rock-salt YbSe [Fm-3m] by PW91 -> computed band gap 0.00 eV; vs experimental value: band gap 1.45 eV (upper end of a quoted experimental range)
Hf2VZr [Imm2, No. 44], +1% (001) biaxial strain, out-of-plane dimension fixed by PBE -> computed band gap 0.00 eV
Ba4BiSb [I4mm, No. 107], -3% (001) biaxial strain, out-of-plane dimension fixed by TPSS -> computed band gap 0.00 eV
PbSnSSe [R3m], -0.8% biaxial strain in the (0001) plane by LAK (remark: doubtful: it relaxed to a cell whose proportions differ from the given one's by over 8%) -> computed band gap 1.03 eV